DFT results

r2SCAN predicts that a Pt-for-Sn substitution (Pt_Sn) in chalcopyrite cadmium tin phosphide (substitution level 1/8) has a length of lattice vector a of 5.934 Å, a c lattice constant of 11.37 Å, a ⟨d⟩ from the doped site to its 4 NNs of 2.308 Å and a relative change in mean atomic volume of -1.943 %.
r2SCAN predicts that a Cl-for-O substitution (Cl_O) in hexagonal scandium monoxide (space group P6_3/mmc) (substitution level 1/18) has a length of lattice vector a of 3.138 Å, a c lattice constant of 5.402 Å, a ⟨d⟩ from the doped site to its 6 NNs of 2.418 Å and a relative change in mean atomic volume of 3.174 %.
r2SCAN+D3(BJ) gives monoclinic VMoS4 (space group Cm) a length of lattice vector a of 12.01 Å, a b-axis length of 3.169 Å, a c lattice constant of 5.508 Å, a volumetric mass density of 4.411 g/cm³, a ⟨dNN⟩ of 2.352 Å and a lattice parameter β (conventional cell) of 98.76 °.
r2SCAN+rVV10 gives a Lu-for-Sn substitution (Lu_Sn) (site 1 of 2) in rhombohedral tin disulfide (space group R-3m) (substitution level 1/12) a length of lattice vector a of 3.683 Å, a c lattice constant of 52.94 Å, a ⟨d⟩ from the doped site to its 6 NNs of 2.638 Å and a relative change in mean atomic volume of -0.276 %.
r2SCAN gives Pt substituting for Si (6-fold site) in BaSi4O9 (space group P-6c2) (1 in 8) a length of lattice vector a of 6.595 Å, a c lattice constant of 9.594 Å, a ⟨d⟩ from the doped site to its 6 NNs of 1.990 Å and a relative change in mean atomic volume of 4.975 %.
r2SCAN predicts that a Pb-for-Ag substitution (Pb_Ag) (next to 8 Ag, 2 Al and 2 In) in tetragonal ordered Ag3In0.5Al0.5 (space group P4/mmm) (substitution level 1/24) has a length of lattice vector a of 4.155 Å, a c lattice constant of 8.300 Å, a ⟨d⟩ from the doped site to its 12 NNs of 3.033 Å and a relative change in mean atomic volume of 2.442 %.
PBEsol predicts that Pt substituting for Al in MoSi2-type Au2Al (space group I4/mmm) (1 in 9) has a length of lattice vector a of 3.283 Å, a c lattice constant of 8.997 Å, a ⟨d⟩ from the doped site to its 14 NNs of 2.941 Å and a relative change in mean atomic volume of 0.207 %.
r2SCAN gives tetragonal Rh2CrSb (space group I4/mmm) a length of lattice vector a of 4.103 Å and a c lattice constant of 7.247 Å.
r2SCAN+D3(BJ) predicts that an As-for-Se substitution (As_Se) (site 1 of 3) in hexagonal W3TaS2Se6 (space group P-6m2) (substitution level 1/18) has a length of lattice vector a of 3.297 Å, a c lattice constant of 25.78 Å, a ⟨d⟩ from the doped site to its 3 NNs of 2.562 Å and a relative change in mean atomic volume of -0.075 %.
r2SCAN gives Cd substituting for In (next to 10 In and 2 Y) in YIn7 (space group Fm-3m) (1 in 28) a length of lattice vector a of 9.352 Å, a ⟨d⟩ from the doped site to its 12 NNs of 3.288 Å and a relative change in mean atomic volume of -0.479 %.
r2SCAN gives a Zr-for-Hf substitution (Zr_Hf) (site 1 of 2) in rhombohedral Hf2CSe (space group R3m) (substitution level 1/14) a length of lattice vector a of 3.419 Å, a c lattice constant of 18.81 Å, a ⟨d⟩ from the doped site to its 3 NNs of 2.385 Å and a relative change in mean atomic volume of 0.305 %.
HSE06 gives a Fe-for-Si substitution (Fe_Si) in chalcopyrite magnesium silicon phosphide (substitution level 1/10) a length of lattice vector a of 5.702 Å, a c lattice constant of 10.19 Å, a ⟨d⟩ from the doped site to its 4 NNs of 2.167 Å and a relative change in mean atomic volume of -0.482 %.
r2SCAN gives tetragonal barium aluminum niobate (space group P4/mmm) a length of lattice vector a of 4.012 Å and a c lattice constant of 7.998 Å.
PBEsol predicts that tetragonal Fe4TmSi2 (space group P4_2/mnm) has a length of lattice vector a of 6.937 Å, a c lattice constant of 3.701 Å, a volumetric mass density of 8.364 g/cm³, a ⟨dNN⟩ of 2.383 Å and a shortest interatomic contact of 2.321 Å. Experimentally, it has a = 7.123 Å (powder X-ray diffraction).
r2SCAN+D3(BJ) gives an I-for-Te substitution (I_Te) (site 2 of 3) in triclinic Mo4S2Se3Te3 (space group P1) (substitution level 1/6) a length of lattice vector a of 3.352 Å, a b-axis length of 5.767 Å, a c lattice constant of 13.86 Å, a ⟨d⟩ from the doped site to its 3 NNs of 2.789 Å and a relative change in mean atomic volume of -0.095 %.
HSE06 gives a Ca-for-Sr substitution (Ca_Sr) in monoclinic strontium dialuminate (space group C2/c) (substitution level 1/4) a length of lattice vector a of 13.04 Å, a b-axis length of 8.996 Å, a c lattice constant of 5.524 Å, a ⟨d⟩ from the doped site to its 7 NNs of 2.555 Å and a relative change in mean atomic volume of -1.197 %.
r2SCAN+rVV10 gives a Fe-for-Mo substitution (Fe_Mo) (site 1 of 2) in trigonal MoWSeTe3 (space group P3m1) (substitution level 1/6) a length of lattice vector a of 3.471 Å, a c lattice constant of 27.89 Å, a ⟨d⟩ from the doped site to its 6 NNs of 2.638 Å and a relative change in mean atomic volume of -0.292 %.
HSE06 predicts that monoclinic yttrium(III) selenide (space group C2/c) has a length of lattice vector a of 7.195 Å, a b-axis length of 12.09 Å, a c lattice constant of 7.027 Å, a volumetric mass density of 4.786 g/cm³, a ⟨dNN⟩ of 2.820 Å and a lattice parameter β (conventional cell) of 109.7 °. As measured, Y2Se3 (Fddd) has a density of 5.13 g/cm³.
r2SCAN+D3(BJ) predicts that monoclinic WTaS3Se (space group Pm) has a length of lattice vector a of 5.696 Å, a b-axis length of 3.281 Å and a c lattice constant of 12.40 Å.
r2SCAN gives tetragonal RhIrLa2B2N2 (space group P-4m2) a length of lattice vector a of 3.879 Å, a c lattice constant of 7.519 Å, a volumetric mass density of 9.139 g/cm³, a ⟨dNN⟩ of 1.918 Å and a shortest interatomic contact of 1.477 Å.
r2SCAN gives a Zn-for-Al substitution (Zn_Al) (site 4 of 4) in trigonal Al4Ga3InN8 (space group P3m1) (substitution level 1/12) a length of lattice vector a of 3.186 Å, a c lattice constant of 20.88 Å, a ⟨d⟩ from the doped site to its 4 NNs of 2.024 Å and a relative change in mean atomic volume of 0.633 %.
r2SCAN gives an Ag-for-Cu substitution (Ag_Cu) in infinite-layer CuSrO2 (substitution level 1/8) a length of lattice vector a of 3.949 Å, a c lattice constant of 3.431 Å, a ⟨d⟩ from the doped site to its 4 NNs of 2.099 Å and a relative change in mean atomic volume of 1.682 %.
r2SCAN gives N substituting for O (site 1 of 4) in Mg7ZnO8 (space group Pmmm) (1 in 16) a length of lattice vector a of 2.971 Å, a b-axis length of 6.004 Å, a c lattice constant of 8.430 Å, a ⟨d⟩ from the doped site to its 6 NNs of 2.138 Å and a relative change in mean atomic volume of 1.059 %.
r2SCAN predicts that Hf2ZrRh (space group P4/mmm) has a length of lattice vector a of 3.278 Å and a c lattice constant of 7.356 Å.
r2SCAN predicts that a Si-for-B substitution (Si_B) in triclinic Ga5BAs6 (space group P1) (substitution level 1/4) has a length of lattice vector a of 3.954 Å, a b-axis length of 6.804 Å, a c lattice constant of 10.37 Å, a ⟨d⟩ from the doped site to its 4 NNs of 2.469 Å and a relative change in mean atomic volume of 1.810 %.
r2SCAN gives In substituting for Au (12-fold site) in MgAu5Al (space group P4/mmm) (1 in 20) a length of lattice vector a of 4.285 Å, a c lattice constant of 6.858 Å, a ⟨d⟩ from the doped site to its 12 NNs of 2.975 Å and a relative change in mean atomic volume of 1.143 %.
r2SCAN gives rhombohedral Cd2Li2PSb (space group R3m) a length of lattice vector a of 4.525 Å and a c lattice constant of 22.13 Å.
r2SCAN predicts that a Ge-for-In substitution (Ge_In) (site 2 of 3) in orthorhombic In4Zn3La2Mg (space group C222) (substitution level 1/12) has a length of lattice vector a of 6.347 Å, a b-axis length of 6.363 Å, a c lattice constant of 11.59 Å, a ⟨d⟩ from the doped site to its 4 NNs of 2.667 Å and a relative change in mean atomic volume of -0.912 %.
r2SCAN gives Ag4CuIn (space group P4/mmm) a length of lattice vector a of 3.010 Å and a c lattice constant of 11.40 Å.
r2SCAN gives anatase hafnium oxide a length of lattice vector a of 3.979 Å, a c lattice constant of 10.47 Å, a volumetric mass density of 8.431 g/cm³, a ⟨dNN⟩ of 2.051 Å and a shortest interatomic contact of 2.051 Å. Experiment gives HfO2 (tetragonal, P42/nmc) a density of 10.01 g/cm³ (theoretical density).
r2SCAN gives monoclinic In4Se3S2 (space group C2/m) a length of lattice vector a of 13.40 Å, a b-axis length of 3.941 Å and a c lattice constant of 9.855 Å.
r2SCAN predicts that InAl7PAs7 (space group Cm) has a length of lattice vector a of 13.96 Å, a b-axis length of 8.062 Å and a c lattice constant of 6.991 Å.